DFT results

At the DFT (LDA) level, ordered Sn0.5Si2.5N4 (Pm) (remark: doubtful: it includes the strain energy of another functional's geometry) shows an energy of formation of -1.2 eV per atom. At the DFT-PBEsol level, HgNaS (C2/m) shows an energy of formation of -0.6 eV per atom. At the hybrid DFT (HSE06) level, Nb3Ru4Ti (I4/mmm) shows an energy of formation of -0.5 eV per atom. At the DFT (r2SCAN) level, Ca2Cu3PdGe2P2 (C2) shows an energy of formation of -0.6 eV per atom. According to DFT-PBEsol, Al5CuNi2 (Imm2) has an energy of formation of -0.3 eV per atom. At the DFT (r2SCAN) level, In5AlP4Sb2 (P3m1) shows an energy of formation of -0.3 eV per atom. According to DFT-PBEsol, Au2In4Pb (I4mm) has an energy of formation of -0.1 eV per atom. At the GAM level, AuCu4Sr (P-6m2) shows an energy of formation of 0.0 eV per atom. At the hybrid DFT (HSE06) level, Hg2Zn2STe3 (Pmmm) (remark: doubtful: it includes the strain energy of another functional's geometry) shows an energy of formation of -0.1 eV per atom. At the rVV10 level, C20H12Cl2N4O4 (Cc) shows an energy of formation of -0.2 eV per atom. At the SevenNet-l3i5 (machine-learned potential) level, TiSiP (P4/nmm) shows an energy of formation of -0.8 eV per atom. At the hybrid DFT (HSE06) level, NOTi4 (I4_1md) (remark: doubtful: it includes the strain energy of another functional's geometry) shows an energy of formation of -1.6 eV per atom. According to r²SCAN+D3(BJ), Pb2Se6Te (P-31m) has an energy of formation of -0.1 eV per atom. At the hybrid DFT (HSE06) level, Al12CuNi (R-3) (remark: doubtful: it includes the strain energy of another functional's geometry) shows an energy of formation of -0.1 eV per atom. According to hybrid DFT (HSE06), InO6SbSc2 (R3) has an energy of formation of -2.5 eV per atom. At the DFT (r2SCAN) level, NiFeCo6 (Cmmm) shows an energy of formation of 0.0 eV per atom. According to hybrid DFT (HSE06), Co4Ge4TaV3 (Cm) (remark: doubtful: it includes the strain energy of another functional's geometry) has an energy of formation of -0.2 eV per atom. At the DFT-PBEsol level, ordered SrZr0.5Ti0.5O3 (P4/mmm) shows an energy of formation of -3.3 eV per atom. At the hybrid DFT (HSE06) level, MgNPb2Sb (P4/mmm) (remark: doubtful: it includes the strain energy of another functional's geometry) shows an energy of formation of 0.1 eV per atom. According to DFT-PBEsol, BaMg5Ga2 (Immm) has an energy of formation of -0.2 eV per atom. According to hybrid DFT (HSE06), CoPd2 (C2/m) (moments aligned ferromagnetically) (remark: doubtful: it includes the strain energy of another functional's geometry) has an energy of formation of -0.3 eV per atom. According to OFR2, A15 Mo3Si (Pm-3n) has an energy of formation of -0.3 eV per atom. Measurements on it find a formation enthalpy of -125 kJ/mol (give or take 0.016, at 298 K, by combustion calorimetry). According to DFT-PBEsol, NiPt5 (Cmmm) has an energy of formation of 0.0 eV per atom. According to DFT (LDA), AgMnSe2 (R3m) (remark: doubtful: it relaxed to a cell whose proportions differ from the given one's by over 8%) has an energy of formation of -0.2 eV per atom. At the DFT (r2SCAN) level, Pd2Sn3 (P-3m1) shows an energy of formation of -0.3 eV per atom. At the hybrid DFT (HSE06) level, Hf4Mn2Fe3Co3 (P-1) (remark: doubtful: it includes the strain energy of another functional's geometry) shows an energy of formation of 0.0 eV per atom. At the hybrid DFT (HSE06) level, Bi4Mg5Sr (P-3m1) (remark: doubtful: it includes the strain energy of another functional's geometry) shows an energy of formation of -0.5 eV per atom. According to DFT (r2SCAN), CdPdY (P-62m) has an energy of formation of -0.7 eV per atom. At the DFT-PBEsol level, PbSiSr (Pnma) shows an energy of formation of -0.2 eV per atom. According to DFT (r2SCAN), AlCa2Sn3Zn4 (C222) has an energy of formation of -0.3 eV per atom. At the revTPSS level, CdPt8 (I4/mmm) (remark: doubtful: it includes the strain energy of another functional's geometry) shows an energy of formation of -0.1 eV per atom. At the r²SCAN+D3(BJ) level, Bi2CsMg4Sb (P4/mmm) (remark: doubtful: it includes the strain energy of another functional's geometry) shows an energy of formation of -0.5 eV per atom.